AlB₃P₄ (P4̄3m, no. 215) | DFT-PBEsol | softest optical mode frequency at q = 0 (negative if unstable): 207.6 cm-1
hcp Rh (P6₃/mmc, no. 194), at 6 GPa | rSCAN | mean atomic volume: 14 Å³/atom [measured: Rh (Fm-3m) at ambient pressure: volume = 13.75 Å³/atom (diffraction)]
O₂Si (P6₂22, no. 180), at 5 GPa | DFT-PBE | mean atomic volume: 14 Å³/atom [measured: O2Si (P6222) at ambient pressure: volume = 13.23 Å³/atom (diffraction)]
GeLi₂O₆W (R3̄, no. 148), +3.6% biaxial strain in the (10-10) plane | PET-OMat-S (machine-learned potential) | energy difference ΔE with respect to the unstrained lattice: 26.52 meV/atom | avg. in-plane stress (+ = tension): 11.41 GPa
PtSe₈Sn₂Ti (C2/m, no. 12), on the lattice of ZrSn2PtSe8 | DFT-HSE06 | calculated bandgap energy: 0.7 eV
MoAl3 (I4/mmm) | DFT-PBEsol | mean atomic volume: 15 Å³/atom [measured: MoAl3 (Cm): volume = 15.11 Å³/atom (diffraction)]
FeMgO₂ (P4/mmm, no. 123) | DFT-PBE | average DOS within approximately ±0.2 eV of the Fermi level: 0.445 states/eV per atom | Fermi-surface average of v_F: 3.856 10⁵ m/s | DOS spin polarization near E_F: -59.76 % | maximum local spin moment: 2.698 Bohr magnetons
W2MoCrN4 (Cm) | DFT-PBE (remark: doubtful) | E_f: -0.3 eV per atom
BaSr2Nb3O9 (P4/mmm), +2.4% biaxial strain in the (110) plane | DFT-r2SCAN | average DOS within approximately ±0.4 eV of the Fermi level: 0.253 states/eV per atom | avg. in-plane stress (+ = tension): 7.106 GPa
TaW₂ (Fmmm, no. 69), -0.75% uniaxial strain along [010] | DFT-PBE | mean atomic volume: 17 Å³/atom
Ti2Al3 (R-3m) | DFT-PBE | average DOS within approximately ±0.2 eV of the Fermi level: 1.020 states/eV per atom
LiV2O4 (Fd-3m) | DFT-PBEsol | average DOS within approximately ±0.4 eV of the Fermi level: 0.623 states/eV per atom | DOS spin polarization near E_F: 68.75 % | maximum local spin moment: 0.996 Bohr magnetons
O₄VW (Pmn2₁, no. 31) | DFT-PBE | mean atomic volume: 11 Å³/atom
CuO₆Sn₅ (Pm, no. 6) | PBE+D3(BJ) | calculated bandgap energy: 0.0 eV
InSn (P6₃/mmc, no. 194), -1% biaxial strain in the (11-20) plane | PBE+D3 (remark: doubtful) | average DOS within approximately ±0.2 eV of the Fermi level: 0.556 states/eV per atom | Fermi-surface average of v_F: 10.63 10⁵ m/s
BaSc2TiO6 (Imm2) | rigid-ion Morse (force field) (remark: without LO-TO splitting) | highest optical phonon frequency at Γ: 872 cm-1
Li₂NbO₆Ta (R3̄, no. 148), at 6 GPa | DFT-PBEsol | calculated direct band gap: 3.047 eV
Ga3YN4 (P3m1) | GW (G0W0@PBE) | calculated direct band gap: 2.542 eV
B₂BaO₆Zr (R3̄, no. 148) | MACE-MPA-0 (machine-learned potential) | E_f: -3.1 eV per atom
GeSb₂Se₄ (R3̄m, no. 166), +1.12% shear strain between [11-20] and [0001] | DFT-PBEsol | mean nearest-neighbour (NN) spacing: 2.748 Å | shortest Sb nearest-neighbour distance: 2.798 Å | maximum first-shell bond length around antimony: 2.812 Å
HfO₅W (Pmn2₁, no. 31), at 6 GPa | PET-OMAD-S (machine-learned potential) | mean atomic volume: 14 Å³/atom
trigonal Cr₂K₃NaO₈, +3% uniaxial strain along [0001] | DFT-r2SCAN | energy difference ΔE with respect to the unstrained lattice: 2.851 meV/atom | tension-positive uniaxial stress: 2.022 GPa
AgNO₃ (R3c, no. 161) | DFT-PBEsol | arithmetic mean of the Voigt and Reuss shear moduli: 9.76 GPa | E_Hill: 26.33 GPa | C11: 58.64 GPa | C12: 35.10 GPa | C13: 22.47 GPa | C33: 24.75 GPa
Cd₃Cs₂N₂S (P6/mmm, no. 191) | PET-OMat-S (machine-learned potential) | mean atomic volume: 38 Å³/atom
CdGeO₄Pb₂ (I4mm, no. 107) | r²SCAN+rVV10 | calculated density: 7.893 g cm⁻³ | mean nearest-neighbour (NN) spacing: 2.193 Å | unit-cell edge length a: 5.565 Å | lattice parameter c: 27.04 Å | mean Ge-site bond distance (CN = 4): 2.111 Å
AlBP₂ (P3m1, no. 156), +1% biaxial strain in the (0001) plane | DFT-PBE | calculated direct band gap: 0.854 eV
smithsonite (CO₃Zn), on the lattice of NiCO3 | DFT-r2SCAN | mean nearest-neighbour (NN) spacing: 1.441 Å | mean Zn-site bond distance (CN = 6): 2.067 Å
BaCoO₃Sr (C2/c, no. 15) | PBE+U | unit-cell edge length a: 5.754 Å | b-axis lattice constant: 11.27 Å | lattice parameter c: 12.28 Å | interaxial angle β in the conventional cell: 92.70 deg
Bi₂SbScSe₂Te₄, nanosheet, +1.5% biaxial strain in its plane | DFT-HSE06 | calculated bandgap energy: 1.3 eV
Ni4SiGe3 (Pm), -2.25% biaxial strain in the (010) plane | SevenNet-l3i5 (machine-learned potential) | energy difference ΔE with respect to the unstrained lattice: 4.667 meV/atom | avg. in-plane stress (+ = tension): -2.638 GPa
TaVO5 (P21/m) | DFT-PBE | shortest O nearest-neighbour distance: 1.604 Å | maximum first-shell bond length around oxygen: 2.014 Å
CsSnClIBr (P4/mmm), -1.2% uniaxial strain along [100] | DFT-r2SCAN (remark: doubtful) | energy difference ΔE with respect to the unstrained lattice: 0.978 meV/atom